formula & space group & system & theory & remark & volume [Å³/atom] & experiment \\
\hline
B2 ScCd & Pm-3m & - & DFT-PBEsol & - & 21.2 & - \\
antifluorite dirubidium sulfide & Fm-3m & - & revPBE+D3(BJ) & - & 39.4 & volume 37.31 Å³/atom (diffraction) \\
cubic strontium difluoride & - & - & DFT-PBEsol & - & 16.0 & volume 15.54 Å³/atom (diffraction) \\
ScGa3N4 (scandium gallium nitride) & Cm & - & DFT (LDA) & - & 12.1 & - \\
defect chalcopyrite zinc indium selenide & - & - & DFT (LDA) & - & 25.7 & volume 26.60 Å³/atom (diffraction) \\
GaScIn2N4 (gallium scandium indium nitride) & R-3m & - & PET-OMAD-S (machine-learned potential) & - & 11.4 & - \\
fluorite-type barium dichloride & - & P = 6 GPa & DFT-PBEsol & - & 27.8 & BaCl2 (Fm-3m) at ambient pressure: volume 32.95 Å³/atom (diffraction) \\
marcasite-type iron diselenide & - & P = 2 GPa & DFT-PBEsol & - & 15.7 & FeSe2 (Pnnm) at ambient pressure: volume 16.51 Å³/atom (148 K, diffraction) \\
rock-salt CdTe & Fm-3m & - & DFT-PBEsol & doubtful & 27.1 & CdTe (F-43m): volume 34.01 Å³/atom (diffraction) \\
WVC2 & P-6m2 & - & DFT-r2SCAN & - & 11.3 & - \\
In2AlNAs2 & I-4m2 & - & DFT-PBE & - & 22.4 & - \\
Zr & Fm-3m & - & WC & - & 22.4 & Zr (Im-3m): volume 23.72 Å³/atom (diffraction) \\
HgCdSe2 (mercury cadmium selenide) & R3m & - & PET-OMAD-S (machine-learned potential) & - & 28.5 & - \\
intermetallic PtCu & P6_3/mmc & - & DFT-r2SCAN & - & 15.1 & - \\
intermetallic ScNi & Pm-3m & - & DFT-PBEsol & - & 15.2 & volume 15.94 Å³/atom (diffraction) \\
Ga & Cmce & at 5 GPa & DFT-r2SCAN & - & 17.9 & Ga (Cmce) at ambient pressure: volume 19.47 Å³/atom (diffraction) \\
CdCl2-type CdBr2 & R-3m & - & DFT (LDA) & - & 27.0 & - \\
zinc monoxide (ZnO) & F-43m & +2% (111) biaxial strain & Tersoff (force field) & - & 12.0 & unstrained ZnO (P63mc): volume 11.80 Å³/atom (diffraction) \\
α-Sn & Fd-3m & at 0.5 GPa & DFT-PBEsol & - & 34.6 & Sn (Fd-3m) at ambient pressure: volume 34.19 Å³/atom (diffraction) \\
antifluorite K2Se & Fm-3m & - & DFT-PBEsol & - & 36.4 & volume 37.69 Å³/atom (diffraction) \\
SrGaGeH & P3m1 & - & MS2 & - & 19.1 & - \\
rock-salt lead monoselenide & - & +1.5% strain applied along the [001] axis & GFN1-xTB (tight binding) & - & 26.4 & unstrained PbSe (Fm-3m): volume 28.45 Å³/atom (120 K, diffraction) \\
C & R-3m & - & DFT (LDA) & - & 8.9 & C (Fd-3m): volume 5.67 Å³/atom (323 K, diffraction) \\
InGaSbP3 & P3m1 & - & DFT-PBEsol & - & 24.2 & - \\
rock-salt strontium monoselenide & Fm-3m & -2.4% strain applied along the [110] axis & revPBE & - & 31.8 & unstrained SrSe (Fm-3m): volume 30.23 Å³/atom (diffraction) \\
zinc-blende cadmium monosulfide & - & +1.2% strain applied along the [111] axis & PBE+D4 & - & 25.3 & unstrained CdS (F-43m): volume 24.81 Å³/atom (diffraction) \\
CaCu2 & I4/mmm & - & DFT-r2SCAN & - & 18.0 & - \\
MgO & Fm-3m & at 9 GPa & DFT-PBEsol & - & 8.9 & MgO (Fm-3m) at ambient pressure: volume 9.35 Å³/atom (300 K, diffraction) \\
lanthanum hexaboride (LaB6) & Pm-3m & - & DFT-PBEsol & - & 10.1 & volume 10.26 Å³/atom (diffraction) \\
cubic mercury(II) telluride & F-43m & P = 8 GPa & Stillinger-Weber (force field) & - & 28.9 & HgTe (F-43m) at ambient pressure: volume 33.85 Å³/atom (diffraction) \\
intermetallic NbRuPtIr & P4mm & - & DFT (LDA) & - & 14.8 & - \\
rock-salt zirconium(IV) carbide & Fm-3m & - & DFT (LDA) & - & 12.4 & volume 12.98 Å³/atom (298 K, diffraction) \\